DFT results

NaAlH4 [I-4m2] / DFT (PBE) / hole eff. mass (directional harmonic avg.): 0.967 m_e
RbCdFeF6 [Imma] / PBE+U / E_f: -2.7 eV per atom
2H-CuInO2 / revPBE+D3(BJ) / lowest Γ-point phonon frequency excluding acoustic modes (imaginary reported as negative): 32.10 1/cm
MoSiC2 [P-4m2], (001) biaxial strain, ε = +3% / PET-OMAD-S (machine-learned potential) / V/N: 12 Å³/atom
L12 Pd3Fe / SevenNet-0 (machine-learned potential) / V/N: 15 Å³/atom
HfMn [Pm-3m] / DFT (PBE) / V/N: 16 Å³/atom
GeSi11 [Pmm2], under uniaxial strain of +2% in the [010] direction / GFN1-xTB (tight binding) / hole eff. mass (directional harmonic avg.): 0.298 m_e / E_strain: 3.231 meV/atom / longitudinal stress in uniaxial tension (+) or compression (−): 2.307 GPa
GaB5P6 [Cm], +1.5% (001) biaxial strain, out-of-plane dimension fixed / DFT (PBE) / ⟨d_NN⟩: 2.016 angstrom / shortest bond length from P to its first coordination sphere: 1.945 angstrom / largest P–ligand distance in the first coordination shell: 2.264 angstrom
TaSiC2 [P63mc] / PET-OMAD-S (machine-learned potential) / V/N: 12 Å³/atom
antiperovskite Cr3GaN [Pm-3m], -3.6% biaxial strain in the (001) plane / DFT (PBEsol) / density of states N(E) averaged over approximately E_F ± 0.2 eV: 0.906 states/eV per atom / E_strain: 59.14 meV/atom / direction-averaged in-plane stress σ_ip (positive for tension): -25.81 GPa
Sr2HfMnO6 [P4/mmm] / r2SCAN meta-GGA (remark: not the ground state; doubtful) / density of states N(E) averaged over approximately E_F ± 0.2 eV: 0.128 states/eV per atom / spin polarization near E_F: -11.25 %
delta-HAlO2 [Pmn21] / PBE+D3(BJ) / incompressibility: 168 GPa; vs experiment: bulk modulus = 162.9 GPa (single crystal, Brillouin scattering)
Cu2Mn3SbO8 [R-3m] / r2SCAN meta-GGA / net magnetization: 0.9 μ_B/atom
alpha-quartz SiO2 [P3221] / DFT (PBE) / Voigt–Reuss–Hill shear modulus: 42.21 GPa / Hill Young's modulus E_H: 87.40 GPa / ΔE (vs. P3121 phase): 0.00 meV/atom / polycrystalline Poisson's ratio ν (Hill average): 0.035 / longitudinal wave velocity of the polycrystalline aggregate: 5.949 km s⁻¹; vs experiment: shear modulus = 45 GPa (quartz, isotropic polycrystalline average), Young's modulus = 76 GPa (quartz, single crystal, whisker, tensile along whisker axis), Poisson's ratio = 0.08 (quartz, isotropic mean value for mineral), longitudinal speed of sound = 5900 m/s, or 5.9 km/s (quartz)
Gd3InC [Pm-3m] / DFT (PBE) / mass density: 8.051 g/cc / ⟨d_NN⟩: 2.696 angstrom / lattice parameter along the a axis: 4.979 angstrom / mean In-site bond distance (CN = 12): 3.521 angstrom; vs experiment: a = 4.953 Å (cubic antiperovskite)
PtS2 [P-3m1], (0001) biaxial strain, ε = +1% / r2SCAN+rVV10 (remark: doubtful: it relaxed to a cell whose proportions differ from the given one's by over 8%) / lowest Γ-point phonon frequency excluding acoustic modes (imaginary reported as negative): 301.8 1/cm
WMoSe4, sheet / SCAN / E_vac − E_CBM: 3.7 eV
DyBi2O4Cl [P4/mmm] / rSCAN / net magnetization: 0.6 μ_B/atom
Na4SSe [P4/mmm], -1% biaxial strain in the (001) plane / DFT-LDA / V/N: 23 Å³/atom
PrYAl4 [F-43m], (001) biaxial strain, ε = +2% / DFT (PBE) / V/N: 22 Å³/atom
B2 CoGa [Pm-3m] / DFT (PBEsol) / mass density: 9.330 g/cc / ⟨d_NN⟩: 2.459 angstrom / lattice parameter along the a axis: 2.840 angstrom / mean Ga-site bond distance (CN = 8): 2.459 angstrom; vs experiment: a = 2.87 Å (CsCl (B2) type)
FeIr2Ni [P4/mmm] / PET-OMat-S (machine-learned potential) (remark: not the ground state) / elastic modulus C44: 169.3 GPa / polycrystalline Poisson's ratio ν (Hill average): 0.275 / longitudinal wave velocity of the polycrystalline aggregate: 5.007 km s⁻¹ / polycrystalline transverse sound velocity: 2.788 km s⁻¹ / Debye temperature derived from elastic moduli: 393.6 K
MoWO5 [I4mm] / DFT (PBEsol) / E_f: -1.9 eV per atom
Al4P3As [Amm2], under uniaxial strain of +2.4% in the [010] direction / r2SCAN meta-GGA / lowest Γ-point phonon frequency excluding acoustic modes (imaginary reported as negative): 96.11 1/cm / average electronic part of the relative permittivity: 7.572 / direction-averaged n(0): 2.752